CuInBr4 (P2/m) by PBE+D3(BJ) => formation energy from the elements -0.8 eV per atom
YAlSe3 (R3c) by MACE-MPA-0 (machine-learned potential) => formation energy from the elements -1.3 eV per atom
ordered HfVW₀.₅Mo₀.₅ (C2/m, No. 12) by SevenNet-0 (machine-learned potential) => formation energy from the elements -0.2 eV per atom
ordered Ta₁.₅Nb₁.₅CN₂ (P3̄m1, No. 164) by PBEsol => formation energy from the elements -1.0 eV per atom
fluorite titanium dioxide (Fm3̄m, No. 225) by PBE => formation energy from the elements -2.7 eV per atom; vs measured: TiO2 (phase not stated): formation enthalpy = -944 kJ/mol, or -3.261 eV/atom (298 K)
2H-WSSe by PET-OMat-S (machine-learned potential) (remark: doubtful: it includes the strain energy of another functional's geometry) => formation energy from the elements -0.7 eV per atom
K₄Mn₂Pt₇ (C2/m, No. 12) by PBE => formation energy from the elements 0.0 eV per atom
ordered In₀.₂₅Ga₀.₇₅Se (P3m1, No. 156) by PBEsol (remark: doubtful: it includes the strain energy of another functional's geometry) => formation energy from the elements -0.5 eV per atom
vanadium nitride (Fm3̄m, No. 225) by LAK => formation energy from the elements -1.1 eV per atom; vs measured: formation enthalpy = -217.1 kJ/mol (combustion calorimetry)
MnNiF₄ (Cmmm, No. 65) by PBEsol => formation energy from the elements -2.0 eV per atom
ordered CsGeCl₁.₅Br₁.₅ (Cm, No. 8) by PBE => formation energy from the elements -1.3 eV per atom
Si4Ge2As3P3, sheet by PBE => formation energy from the elements -0.1 eV per atom
ScPb₃B₃ (R3m, No. 160) by PET-OMat-S (machine-learned potential) => formation energy from the elements 0.6 eV per atom
Hf₂ZrGe₂O₁₀ (R3m, No. 160) by r²SCAN => formation energy from the elements -2.7 eV per atom
MoMn (Pm3̄m, No. 221) by PBE => formation energy from the elements 0.2 eV per atom
LaGaGe (P-6m2) by PBEsol => formation energy from the elements -0.8 eV per atom